Within mBJ, Ca2ScNbO6 (#123) is found to have a calculated band gap Eg of 2.3 eV.

Within GGA-PBE, MnCoPd2 (#47) (biaxially strained by +2.4% in the (100) plane) is found to have a calculated band gap Eg of 0.0 eV.

When Ba0.5Sr0.5TiO3 (alloy, Pm-3m) is measured, the optical gap is 3.2 eV (film, spin-coated at 8000 rpm on Si, annealed at 850 C, Tauc plot from reflectance). BaSrTi2O6 (BST50) (#38) ([001] axis strained uniaxially by +0.75%) was studied in GGA-PBE, where its calculated band gap Eg equals 1.8 eV.

Within r²SCAN, Be3ZnO4 (Amm2) is found to have a calculated band gap Eg of 4.1 eV.

Within PBE+D4, MgCdZn2O4 (P3m1) (-2.25% biaxial strain in the (0001) plane, other dimensions held) is found to have a calculated band gap Eg of 0.4 eV.

Within WC, SbGa2N3 (#156) is found to have a calculated band gap Eg of 0.0 eV.

As measured, unstrained CdTe (β, F-43m) has a band gap of 1.44 eV (300 K). zinc-blende CdTe (F-43m) (+0.75% biaxial strain in the (001) plane) was studied in HSE06@PBE, where its calculated band gap Eg equals 1.3 eV.

SnSi3CGe3 (#8) was studied in WC (remark: doubtful: the gap is so narrow that the bands may be crossed or inverted), where its calculated band gap Eg equals 0.1 eV.

Within PW91, Li2CaGeO4 (I-42m) (-0.5% biaxial strain in the (001) plane) is found to have a calculated band gap Eg of 4.2 eV.

HfZrO4 (Pc) (-1.5% biaxial strain in the (001) plane) was studied in HSE06@PBE, where its calculated band gap Eg equals 6.0 eV.

Within r2SCANh, Si2GeSn (P3m1) (+2% biaxial strain in the (0001) plane) is found to have a calculated band gap Eg of 0.0 eV.

Within HSE06@PBE, InGaS2 (#160) is found to have a calculated band gap Eg of 1.7 eV.

In experiments on unstrained SnSe (orthorhombic GeS type, Pnma), the band gap is 0.9 eV. Within r²SCAN, rock-salt SnSe (Fm-3m) (-0.75% uniaxial strain along [001]) is found to have a calculated band gap Eg of 0.0 eV.

Within GGA-PBE, Li2Co3VO8 (#166) is found to have a calculated band gap Eg of 0.3 eV.

Fe3Co6InAl2 (#71) (biaxially strained by -2.4% in the (001) plane) was studied in GGA-PBEsol, where its calculated band gap Eg equals 0.0 eV.

SiSn (#51) was studied in B3LYP (remark: doubtful: the step to a band edge, which was taken from another method's bands, may not hold here), where its calculated band gap Eg equals 0.9 eV.

Within HSE, Pb4S3Se (R-3m) (-4.5% biaxial strain in the (0001) plane, other dimensions held) is found to have a calculated band gap Eg of 0.0 eV.

Within GGA-PBE, TlInBi2 (#123) is found to have a calculated band gap Eg of 0.0 eV.

Within PBE0, Mg3Al2N4 (C2/c) (-3% uniaxial strain along [001]) is found to have a calculated band gap Eg of 4.7 eV.

CdCuV2O7 (C2) was studied in GGA-PBEsol (remark: doubtful: the run may have ended in a false, metastable or unconverged electronic or spin state), where its calculated band gap Eg equals 0.0 eV.

HgZnTe2 (#115) was studied in GGA-PBE, where its calculated band gap Eg equals 0.2 eV.

Within PBE+D3, Ga2SeS (#186) ([1-100] axis strained uniaxially by +1%) is found to have a calculated band gap Eg of 0.9 eV.

CoNi3Si4 (R3) was studied in r²SCAN, where its calculated band gap Eg equals 0.0 eV.

Measurements on unstrained GaAs0.2Sb0.8 (alloy, F-43m) find a band gap of 0.68 eV (polycrystal, 300 K, optical). Within GGA-PBEsol, Ga5AsSb4 (I-4m2) (+2% biaxial strain in the (110) plane) is found to have a calculated band gap Eg of 0.0 eV.